With GGA-PBEsol, we obtain for Cs2KRbAu4Se4 in Imm2 (+2% uniaxial strain along [100]) a direction-averaged optical dielectric constant of 4.794 and a static refractive index n(0) averaged over directions of 2.190.
With HISS, we obtain for TiHfGaAl in Pmmm, No. 47 (keeping the TiNbGaAl lattice) (remark: without LO-TO splitting) a highest phonon wavenumber at q = 0 (without LO–TO splitting) of 355 cm-1.
With GGA-PBEsol, we obtain for Rh5Cu in P4/mmm, No. 123 (remark: without LO-TO splitting) a highest phonon wavenumber at q = 0 (without LO–TO splitting) of 256 cm-1.
With EAM (force field), we obtain for purple plague (AuAl2) in Fm-3m, No. 225 an average volume per atom of 20 Å3/atom. Experimentally, it has a volume of 18.00 Å³/atom (diffraction).
With EV93, we obtain for Li4AgAu3S4 in C2/m a direction-averaged optical dielectric constant of 5.617 and a static refractive index n(0) averaged over directions of 2.370.
Calculations on CaZn2La in Fm-3m, No. 225 with r²SCAN yield a mass density of 5.054 g/cm3, an average nearest-neighbor distance ⟨d_NN⟩ of 3.209 Å, a length of lattice vector a of 7.411 Å and a mean distance between the zinc site and the 8 closest atoms of 3.209 Å.
With HSE, we obtain for Hg5Se4Te in R3m, No. 160 a calculated band-gap energy of 0.0 eV.
Calculations on LaCuO in P4/nmm, No. 129 with SevenNet-0 (machine-learned potential) yield a min. optical phonon freq. at Γ (imag. as negative) of -90.96 cm-1.
Calculations on WRuCoNi in Pmmm, No. 47 (ε_biax = +1% in the (001) plane) with r²SCAN yield a length of lattice vector a of 3.672 Å, a lattice constant b of 3.718 Å, a lattice constant c of 3.696 Å, a mass density of 13.24 g/cm3, an average nearest-neighbor distance ⟨d_NN⟩ of 2.605 Å and a minimum distance from Ni to its nearest neighbors of 2.605 Å.
With GGA-PBEsol, we obtain for Y6O in P-31m, No. 162 (keeping the Sc6O lattice) an electron-phonon resistivity at 300 K of 85 μΩ-cm.
With optB88-vdW, we obtain for BaSr3O4 in Pm-3m, No. 221 (+2% biaxial strain in (001), no Poisson relaxation) a ΔE vs. the undeformed cell of 8.943 meV/atom and an average in-plane stress (tensile positive) of 3.677 GPa.
With r²SCAN, we obtain for Ca4Au4BiSb3 in P-43m, No. 215 (keeping the Sr4Au4BiSb3 lattice) an average nearest-neighbor distance ⟨d_NN⟩ of 3.035 Å and a mean distance between the calcium site and the 4 closest atoms of 3.050 Å.
With HSE12s, we obtain for Mo3Co in Pm-3n, No. 223 a DOS within ~0.4 eV of E_F of 0.527 states/eV per atom, a spin polarization near the Fermi level of 5.26 % and a maximum site-projected spin moment of 2.625 μ_B.
Calculations on anatase TiO2 in I4_1/amd, No. 141 (ε_biax = +1% in the (100) plane) with r²SCAN (remark: without LO-TO splitting) yield a highest phonon wavenumber at q = 0 (without LO–TO splitting) of 646 cm-1. Measurements on unstrained TiO2 (anatase, I41/amd) find a highest zone-centre phonon of 639 cm⁻¹ (powder, Raman).
Calculations on SrZn2 in Imma, No. 74 (keeping the SrAl2 lattice) with r²SCAN yield a DOS within ~0.4 eV of E_F of 0.620 states/eV per atom and an orientationally averaged ρλ figure of merit of 21.08 10⁻¹⁶ Ω m².
With vdW-DF, we obtain for Ag3NbS4 in P-43m, No. 215 a K_0 of 25 GPa.
With MS2, we obtain for MgCuF4 in P2_1/c, No. 14 a calculated band-gap energy of 1.6 eV.
With r²SCAN, we obtain for hcp In in P63/mmc a mass density of 7.191 g/cm3, an average nearest-neighbor distance ⟨d_NN⟩ of 3.309 Å, a length of lattice vector a of 3.309 Å, a lattice constant c of 5.593 Å and a mean distance between the indium site and the 12 closest atoms of 3.348 Å. In experiments on In (distorted ccp, I4/mmm), the density is 7.31 g/cm³.
Calculations on Cu2ZnY2Se5 in Cm, No. 8 with r2SCAN+SOC yield an effective mass of electrons of 0.27 m0.
With MVS, we obtain for CaCdZnO3 in P2_1/m, No. 11 (remark: doubtful) a harmonic mean of the directional hole effective masses of 0.929 m0.
Calculations on H4SnP2F2 in C2/m (-3% biaxial strain in the (001) plane) with r2SCAN+D3(BJ) yield a min. optical phonon freq. at Γ (imag. as negative) of 59.89 cm-1.
With GGA-PBEsol, we obtain for Ag2ScF5 in Immm, No. 71 an average volume per atom of 14 Å3/atom.
With r²SCAN, we obtain for TaRhP in P-62m, No. 189 an average volume per atom of 14 Å3/atom.
With GAM, we obtain for chalcopyrite CdGeAs2 a min. optical phonon freq. at Γ (imag. as negative) of 47.59 cm-1.
Calculations on EuIr2Ge2 in I4/mmm, No. 139 (keeping the CaIr2Ge2 lattice) with r²SCAN yield a min. optical phonon freq. at Γ (imag. as negative) of 105.5 cm-1.
Calculations on RuNO2F6 in Cmmm, No. 65 (pressure: 3 GPa) with rVV10 (remark: doubtful: it relaxed to a cell whose proportions differ from the given one's by over 8%) yield a maximum site-projected spin moment of 1.751 μ_B.
With LAK, we obtain for Y6Al2N in Fm-3m, No. 225 an average volume per atom of 25 Å3/atom.
Calculations on CaSc2O4 in Fd-3m with r²SCAN yield a min. optical phonon freq. at Γ (imag. as negative) of 158.0 cm-1, a direction-averaged optical dielectric constant of 3.781, a static refractive index n(0) averaged over directions of 1.945 and a double refraction (n_e − n_o) of 0.000.
Calculations on NaCdPO4 in I-4, No. 82 (ε_biax = -3% in the (100) plane) with HSE yield a calculated minimum vertical band gap of 5.528 eV.
With r2SCAN+D3(BJ), we obtain for Ti6In2O in P-3m1, No. 164 a DOS within ~0.2 eV of E_F of 0.899 states/eV per atom.
Calculations on Ba2AlTaO6 in P4/mmm, No. 123 with HSE (remark: doubtful: it includes the strain energy of another functional's geometry) yield a formation energy of -3.1 eV atom⁻¹.
With MACE-MPA-0 (machine-learned potential), we obtain for Mg2Ta2Ti in I4/mmm, No. 139 (remark: without LO-TO splitting) a highest phonon wavenumber at q = 0 (without LO–TO splitting) of 182 cm-1.